Simulation summary

DFT (PBEsol) run on cubic GeTiO₃ finished: V/N = 11.3 Å^3/atom
PBEsol+D3 run on monoclinic indium monoselenide finished: V/N = 24.9 Å^3/atom
DFT (r2SCAN) run on VWN2 [Imm2], -2% uniaxial strain along [100] finished: V/N = 9.3 Å^3/atom
DFT (r2SCAN) run on MoW₂GeSi₅ [#8] finished: V/N = 13.7 Å^3/atom
GFN1-xTB (tight binding) run on Sn2Ge3Si3 [Cm], +0.5% uniaxial strain along [100] finished: V/N = 25.1 Å^3/atom
MACE-MPA-0 (machine-learned potential) run on Fe₂LaSrO₆ [#123], +1% uniaxial strain parallel to [001] finished: V/N = 12.3 Å^3/atom
DFT (PBEsol) run on InSc₂YN₄ [#25], +1% isotropic strain within the (001) plane finished: V/N = 12.5 Å^3/atom
PET-OMat-S (machine-learned potential) run on vanadium dioxide (VO₂) [#141] finished: V/N = 11.4 Å^3/atom [experiment: VO2 (P21/c): volume 9.84 Å³/atom (diffraction)]
SevenNet-0 (machine-learned potential) run on SnTi₂SrO₆ [#225] finished: V/N = 12.3 Å^3/atom
DFT (PBEsol) run on SrCaFeTaO6 [F-43m] finished: V/N = 12.2 Å^3/atom
SevenNet-0 (machine-learned potential) run on Si2GeO6 [C2], +1.5% biaxial strain in the (001) plane finished: V/N = 14.0 Å^3/atom
PET-OMat-S (machine-learned potential) run on CuCo [#227] finished: V/N = 11.3 Å^3/atom
PET-OMat-S (machine-learned potential) run on GePbCSn [#115] finished: V/N = 24.1 Å^3/atom
DFT (PBEsol) run on AgVLu [#42] finished: V/N = 19.0 Å^3/atom
DFT (PBEsol) run on ordered In₀.₅Al₀.₅SnO₃ [#146] finished: V/N = 12.3 Å^3/atom
PET-OMat-S (machine-learned potential) run on InPtZn [Imma], -2.4% uniaxial strain along [001] finished: V/N = 17.8 Å^3/atom
DFT (PBE) run on A15 trivanadium silicide [#223], +1% isotropic strain within the (001) plane finished: V/N = 13.1 Å^3/atom [experiment: unstrained V3Si (Pm-3n): volume 13.24 Å³/atom (diffraction)]
DFT (PBE) run on Nb2Cu [P4/mmm] finished: V/N = 18.2 Å^3/atom
GFN1-xTB (tight binding) run on wurtzite copper(I) iodide [#186] finished: V/N = 29.7 Å^3/atom [experiment: volume 28.51 Å³/atom (diffraction)]
DFT (PBE) run on BaFe2P2O8 [P-1], +1.6% uniaxial strain along [010] finished: V/N = 12.7 Å^3/atom
PET-OMAD-S (machine-learned potential) run on GeSi₂N₄ [#6], +1% uniaxial strain parallel to [010] finished: V/N = 11.2 Å^3/atom
optB86b-vdW run on RuAl₃Sc₄ [#229] finished: V/N = 18.2 Å^3/atom
DFT (r2SCAN) run on TiFe₂BaO₆ [#146], +2% uniaxial strain parallel to [0001] finished: V/N = 11.9 Å^3/atom
SevenNet-l3i5 (machine-learned potential) run on ordered Si₀.₅Ge₀.₅ [#44] finished: V/N = 22.0 Å^3/atom
DFT (PBE) run on cubic perovskite NbSrO₃ [#221], -0.5% uniaxial strain parallel to [110] finished: V/N = 13.4 Å^3/atom [experiment: unstrained NbSrO3 (Pnma): volume 13.07 Å³/atom (diffraction)]
r2SCAN+D3(BJ)-ATM run on ordered Hf₀.₇₅Zr₀.₂₅S₁.₂₅Se₀.₇₅ [#8], +1% isotropic strain within the (100) plane finished: V/N = 24.2 Å^3/atom
PET-OMat-S (machine-learned potential) run on MgCaF₄ [#123] finished: V/N = 12.2 Å^3/atom
DFT (PBE) run on Sn₆O [#163] finished: V/N = 25.2 Å^3/atom
r2SCAN+D3(BJ)-ATM run on GaBiSe₂Te [#160] finished: V/N = 27.0 Å^3/atom
DFT (PBEsol) run on molybdenum monocarbide (MoC) [#216] finished: V/N = 12.5 Å^3/atom
DFT (PBEsol) run on Ge₂SiN₄ [#11], +0.75% isotropic strain within the (001) plane finished: V/N = 11.8 Å^3/atom
r2SCAN+rVV10 run on ordered W₀.₂₅Mo₀.₇₅Se₀.₅Te₁.₅ [#156], -2.4% isotropic strain within the (0001) plane finished: V/N = 23.5 Å^3/atom